DFT results

[HISS] InAl2P2As (I-4m2), (100) surface, 6.0 Å film: conduction band minimum below the vacuum level = 4.75 eV
[HISS] hafnium cobalt germanide Hf₂Co₃Ge, (101̄0)-oriented film, thickness ≈ 9 Å, indices referred to the ordered cell, Ni substituted for the outermost Co: E_vac − EF = 4.07 eV
[r2SCAN+D3(BJ)] Mo3VS4Te4 (Pm), As substituting for Te (site 3 of 4), 1 in 8: substitution energy = 0.42 eV
[DFT (PBEsol)] copper iron antimonide CuFeSb (P4/nmm, no. 129) (remark: without LO-TO splitting): maximum zone-center phonon frequency (no LO-TO splitting) = 253 1/cm
[HSE06 hybrid DFT] HgZn5Se6 (R3), neutral Hg-on-Se antisite (site 3 of 4), 24-atom cell (remark: doubtful: the moment doesn't fit the electron count, so bands are partly filled on this k-mesh): calculated largest Eg near the Fermi energy = 1.407 eV, calculated energy gap between occupied and unoccupied states = 0.000 eV, total spin magnetic moment of the cell = 1.75 Bohr magnetons, maximum local spin moment = 0.210 Bohr magnetons
[r2SCAN meta-GGA] AgCo2GaF8 (Cmmm), neutral H interstitial, 24-atom cell (remark: not the ground state): total spin magnetic moment of the cell = 11 Bohr magnetons, maximum local spin moment = 2.501 Bohr magnetons
[r2SCAN meta-GGA] Ca4Ir (Pm-3m), Co substituting for Ir, 1 in 8: DOS within ~0.4 eV of EF = 0.632 states/eV per atom
[MACE-MPA-0 (machine-learned potential)] niobium tantalum vanadium nitride Nb₃TaVN₅ (Cm, no. 8): heat of formation = -1.01 eV per atom
[DFT (PBEsol)] iron zirconium fluoride FeZrF₆ (Fm3̄m, no. 225), neutral vacancy on the Fe sublattice, 32-site supercell: DOS within ~0.4 eV of EF = 0.320 states/eV per atom, spin polarization ratio near the Fermi energy = -100 %, total spin magnetic moment of the cell = 14 Bohr magnetons, maximum local spin moment = 3.913 Bohr magnetons
[HSE06 hybrid DFT] rubidium cadmium chloride Rb₄CdCl₆ (R3̄c, no. 167): calculated largest Eg near the Fermi energy = 5.341 eV, calculated energy gap between occupied and unoccupied states = 5.341 eV
[DFT (PBEsol)] magnesium copper phosphide Mg₂Cu₃P (P6₃/mmc, no. 194), (101̄0)-oriented surface, slab thickness = 12.9 Å (remark: doubtful): E_vac − EF = 3.87 eV
[DFT (PBEsol)] K₂PbSeTe (P1̄, no. 2), Ge-on-Pb substitution, 1 in every 6 substituted (remark: doubtful: it relaxed to a cell whose proportions differ from the given one's by over 8%): substitution energy = 0.25 eV
[PET-OMat-S (machine-learned potential)] FeSi (Pm-3m), Ga substituting for Si, 1 in 16: substitution energy = 0.78 eV
[HSE06 hybrid DFT] alpha-tin selenide, 2D slab, 2L: calculated band gap Eg = 1.39 eV; vs expt.: SnSe (alpha phase monolayer, staggered black-phosphorus type, Pnma): band gap = 2.12 eV (monolayer, film, 4.2 K, scanning tunneling spectroscopy)
[DFT-LDA] Ba₄SbS₂ (P2₁/m, no. 11), neutral Ba interstitial, 28 atoms per supercell, pure elements as reference (remark: doubtful: it includes the strain energy of another functional's geometry): defect formation energy = 1.48 eV
[vdW-DF3-opt1] intermetallic Ta₃Ru (Pm3̄n, no. 223), neutral N interstitial, 32-site supercell: DOS within ~0.4 eV of EF = 0.629 states/eV per atom
[DFT (PBEsol)] silver selenite (P2₁/c, no. 14), Sb-on-Se substitution, 1 in every 8 substituted (remark: doubtful: it relaxed to a cell whose proportions differ from the given one's by over 8%): substitution energy = 0.00 eV
[HSEsol] TaFe2Pt (I-4m2), (100) surface, 5.6 Å film: DOS within ~0.2 eV of EF = 0.570 states/eV per atom, spin polarization ratio near the Fermi energy = -25.70 %, maximum local spin moment = 3.283 Bohr magnetons
[WC] TiMoSiC₃ (P3m1, no. 156), neutral antisite C on the Mo sublattice (site 1 of 2), 48-site supercell: DOS within ~0.4 eV of EF = 0.235 states/eV per atom
[LAK] ZrPt₃Se₅Te₃ (P3m1, no. 156): DOS within ~0.4 eV of EF = 0.316 states/eV per atom
[r2SCAN meta-GGA] Mg3Pd2AuGa3 (P-62m), neutral Mg-on-Pd antisite, 27-atom cell: mean outward displacement of first-shell atoms from the defect site = 0.141 Å, maximum atomic displacement in the host lattice = 0.165 Å
[EAM (force field)] intermetallic Fe₇Ni₂ (P3̄m1, no. 164): elastic constant C44 = 59.82 GPa, Poisson's ratio (Hill) = 0.379, polycrystalline P-wave velocity = 5.667 km s⁻¹, polycrystalline shear wave velocity = 2.500 km s⁻¹, elastic-constant Debye temperature TD = 375.8 K
[r2SCAN meta-GGA] Pb₄SSe₂Te (R3m, no. 160), (112̄0)-oriented surface, slab thickness = 4.3 Å: surface energy per unit area = 0.21 J m⁻²
[DFT (PBEsol)] intermetallic TiNbMoCo (Imm2, no. 44), (010)-oriented surface, slab thickness = 4.3 Å: DOS within ~0.2 eV of EF = 1.449 states/eV per atom